Simulation summary

Al2W (I4/mmm, no. 139) was studied in r2SCAN+SOC, where its theoretical band gap equals 0.0 eV. Si4SO7 (R3, no. 146) was studied in HSE06 hybrid DFT (remark: doubtful: it includes the strain energy of another functional's geometry), where its formation energy from the elements equals -1.9 eV per atom. Cd6S5Se (R3m, no. 160) (at 1 GPa) was studied in HSE06 hybrid DFT, where its theoretical band gap equals 1.8 eV. Within rVV10, C12H4F4I2O2 (P-1, no. 2) is found to have a VRH shear modulus G of 4.52 GPa, a VRH-averaged elastic modulus E of 12.15 GPa and a ν (Hill average) of 0.345. beta-Fe2PO5 (I4_1/amd, no. 141) was studied in DFT (PBEsol) (remark: not the ground state), where its mean atomic volume equals 11 Å3/atom. Experimentally, Fe2PO5 (I41/amd) has a volume of 11.13 Å³/atom (17 K, diffraction). Within EAM (force field), Fe6PtPd (Fm-3m) (remark: without LO-TO splitting) is found to have a highest-frequency Γ mode without LO–TO splitting of 272 cm-1. K3TeO3F3 (R3, no. 146) (-1.5% biaxial strain in the (0001) plane) was studied in DFT (PBEsol), where its mean atomic volume equals 17 Å3/atom. Within DFT (PBEsol), Li2UBa2S5 (C2/m, no. 12) is found to have a VRH shear modulus G of 23.96 GPa, a VRH-averaged elastic modulus E of 60.45 GPa, a highest spin magnetic moment among all atomic sites of 1.755 Bohr magnetons, a ν (Hill average) of 0.262, a longitudinal wave speed cL in a polycrystal of 3.901 km/s and a transverse acoustic velocity vT in polycrystalline form of 2.216 km/s.